Relaxed structures from a DFT study of AlAs (F-43m) with Ge on 1.56% of the As sites (3.4×10²⁰ cm⁻³); periodic array of neutral dopants, at the undoped r2SCAN lattice

They can include metastable forms, forms that only their symmetry keeps from distorting, and reference structures, such as a clean host or a free molecule. Many lattices were held, and may come from another functional.

A doped cell (64 Al, 63 As and 1 Ge atoms), relaxed in r2SCAN on the undoped crystal's lattice:
128
Lattice="0 11.3574 11.3574 11.3574 0 11.3574 11.3574 11.3574 0" pbc="T T T"
Al 5.679 5.678 0.001
As 1.416 1.426 1.426
As 4.259 4.259 1.419
As 7.098 7.099 1.419
As 9.931 9.941 1.426
Al 0.001 2.842 2.842
Al 5.678 2.839 2.839
Al 2.84 5.678 2.84
Al 8.519 5.679 2.839
Al 5.679 8.517 2.84
Al 8.516 11.357 2.842
As 4.259 1.419 4.259
As 1.421 4.259 4.259
As 7.098 4.259 4.259
As 4.259 7.099 4.259
As 9.938 7.099 4.259
As 7.098 9.937 4.259
As 12.777 9.938 4.258
As 9.938 12.777 4.259
Al 5.679 0.001 5.678
Al 2.84 2.84 5.678
Al 8.519 2.839 5.679
Al 0.001 5.676 5.676
Al 5.678 5.679 5.679
Al 11.357 5.678 5.678
Al 2.839 8.518 5.683
Al 8.518 8.517 5.678
Al 14.196 8.519 5.678
Al 5.681 11.357 5.676
Al 11.358 11.357 5.678
Al 8.519 14.196 5.679
As 7.098 1.419 7.099
As 4.259 4.259 7.099
As 9.938 4.259 7.099
As 1.416 7.092 7.092
As 7.099 7.099 7.099
As 12.777 7.098 7.098
As 4.265 9.941 7.092
As 9.937 9.938 7.098
As 15.617 9.938 7.098
As 7.098 12.777 7.098
As 12.777 12.777 7.098
As 9.938 15.617 7.098
Al 5.679 2.84 8.517
Al 2.839 5.683 8.518
Al 8.518 5.678 8.517
Al 14.196 5.678 8.519
Al 0.009 8.528 8.528
Al 5.674 8.518 8.518
Al 11.357 8.518 8.518
Al 17.037 8.519 8.519
Al 2.83 11.348 8.528
Al 8.518 11.357 8.519
Al 14.197 11.358 8.518
Al 5.681 14.199 8.519
Al 11.358 14.197 8.519
Al 8.516 17.034 8.519
As 9.931 1.426 9.941
As 7.098 4.259 9.937
As 12.777 4.258 9.938
As 4.265 7.092 9.941
As 9.937 7.098 9.938
As 15.617 7.098 9.938
Ge 1.42 9.938 9.938
As 7.097 9.938 9.938
As 12.777 9.938 9.938
As 18.457 9.938 9.938
As 4.265 12.783 9.934
As 9.937 12.777 9.938
As 15.617 12.777 9.938
As 7.098 15.616 9.939
As 12.777 15.618 9.938
As 9.931 18.45 9.934
Al 2.83 8.528 11.348
Al 0.009 11.348 11.348
Al 8.516 2.842 11.357
Al 5.681 5.676 11.357
Al 11.358 5.678 11.357
Al 8.518 8.519 11.357
Al 14.197 8.518 11.358
Al 5.674 11.357 11.357
Al 11.357 11.358 11.358
Al 17.037 11.357 11.357
Al 2.839 14.192 11.357
Al 8.518 14.197 11.358
Al 14.196 14.197 11.357
Al 11.358 17.041 11.357
Al 8.523 19.876 11.357
As 9.938 4.259 12.777
As 7.098 7.098 12.777
As 12.777 7.098 12.777
As 4.265 9.934 12.783
As 9.937 9.938 12.777
As 15.617 9.938 12.777
As 7.099 12.777 12.777
As 12.777 12.777 12.777
As 18.456 12.777 12.777
As 9.938 15.616 12.777
As 15.617 15.617 12.777
As 12.78 18.45 12.783
Al 8.519 5.679 14.196
Al 5.681 8.519 14.199
Al 11.358 8.519 14.197
Al 2.839 11.357 14.192
Al 8.518 11.358 14.197
Al 14.196 11.357 14.197
Al 11.357 14.197 14.197
Al 17.035 14.196 14.196
Al 14.196 17.034 14.199
Al 11.358 19.876 14.192
As 9.938 7.098 15.617
As 7.098 9.939 15.616
As 12.777 9.938 15.618
As 9.938 12.777 15.616
As 15.617 12.777 15.617
As 12.776 15.616 15.616
As 18.456 15.616 15.616
As 15.617 18.456 15.616
Al 8.516 8.519 17.034
Al 11.358 11.357 17.041
Al 14.196 14.199 17.034
Al 17.035 17.037 17.037
As 9.931 9.934 18.45
As 12.78 12.783 18.45
As 15.617 15.616 18.456
As 18.456 18.456 18.456
Al 8.523 11.357 19.876
Al 11.358 14.192 19.876
